Ga2AlAs3 (I-4m2, No. 119) (uniaxial strain ∥ [110]: +2%) was studied in GFN1-xTB (tight binding), where its average volume per atom equals 23.4 Å^3/atom. Within revPBE, L10 NiCu is found to have an average volume per atom of 11.6 Å^3/atom. LiCuBi (F-43m, No. 216) was studied in PBEsol, where its average volume per atom equals 20.5 Å^3/atom. Li4CaCdGe2 (R-3m, No. 166) (-2% isotropic strain within the (0001) plane) was studied in PBE, where its average volume per atom equals 17.7 Å^3/atom. Within PBE, Hf2W2AlC3 (P-3m1) (-1.5% biaxial strain in the (0001) plane) is found to have an average volume per atom of 13.1 Å^3/atom. MnTaF6 (P42/mcm, No. 132) was studied in PBE+U, where its average volume per atom equals 13.1 Å^3/atom. Cd2Zn2S3Te (P3m1, No. 156) was studied in MACE-MPA-0 (machine-learned potential), where its average volume per atom equals 25.3 Å^3/atom. WMoAgAl5 (P4/mmm, No. 123) (+2.4% isotropic strain within the (100) plane) was studied in r2SCAN, where its average volume per atom equals 15.7 Å^3/atom. ZnGa2S4 (R3m, No. 160) was studied in rev-vdW-DF2, where its average volume per atom equals 20.2 Å^3/atom. Within WC, paraelectric LiNbO3 (R-3c, No. 167) (-1.5% isotropic strain within the (0001) plane) is found to have an average volume per atom of 10.5 Å^3/atom. As measured, unstrained LiNbO3 (R-3c) has a volume of 10.29 Å³/atom (diffraction). Mg2ScTaO6 (Pmm2, No. 25) was studied in SCAN, where its average volume per atom equals 13.5 Å^3/atom. L10 MnGa (P4/mmm, No. 123) (+0.5% isotropic strain within the (001) plane) was studied in PBE, where its average volume per atom equals 13.5 Å^3/atom. Ti2TaNbW4 (P2/m, No. 10) (uniaxial strain ∥ [100]: +1.5%) was studied in PET-OMat-S (machine-learned potential), where its average volume per atom equals 16.7 Å^3/atom. ScGaZnO4 (R3m, No. 160) (uniaxial strain ∥ [11-20]: -3%) was studied in PET-OMat-S (machine-learned potential), where its average volume per atom equals 11.6 Å^3/atom. YAgOS (I-4m2, No. 119) was studied in LAK, where its average volume per atom equals 19.0 Å^3/atom. Within PBE, δ-WN (P-6m2) is found to have an average volume per atom of 10.3 Å^3/atom. In experiments on it, the volume is 10.23 Å³/atom (diffraction).